DFT results

Si6C5Ge in P3m1
functional: rev-vdW-DF2
volume: 12 A^3/atom

cubic perovskite lead titanium oxide
functional: DFT (LDA)
volume: 12 A^3/atom
measured: PbTiO3 (P4mm): volume 12.66 Å³/atom (90 K, diffraction)

In2Ga3YN6 in P3m1, +1.5% biaxial strain in the (0001) plane
functional: PET-MAD-S 1.6+D3(BJ) (machine-learned potential)
volume: 14 A^3/atom

ZnCdSe2 in P3m1
functional: DFT-PBEsol
volume: 25 A^3/atom

NiCoMo2P2 in P-62m
functional: SevenNet-0 (machine-learned potential)
volume: 12 A^3/atom

NiPtGe2 in Pmn21
functional: DFT-PBEsol
volume: 15 A^3/atom

InGa3TeSe3 in P3m1
functional: PBE+D3(BJ)
volume: 27 A^3/atom

Mo2Zr3HfN6 in P-3m1
functional: PET-MAD-S 1.6 (machine-learned potential)
volume: 12 A^3/atom

HfZrO4 in Pban, +1% biaxial strain in the (100) plane
functional: DFT-PBE
volume: 12 A^3/atom

Sn2CaBaO6 in P4/mmm
functional: DFT-PBE
volume: 14 A^3/atom

AgCu2Al in Imm2, -2.4% uniaxial strain along [001]
functional: EAM (force field)
volume: 15 A^3/atom

ScIn2GaO6 in R3
functional: MACE-MPA-0 (machine-learned potential)
volume: 12 A^3/atom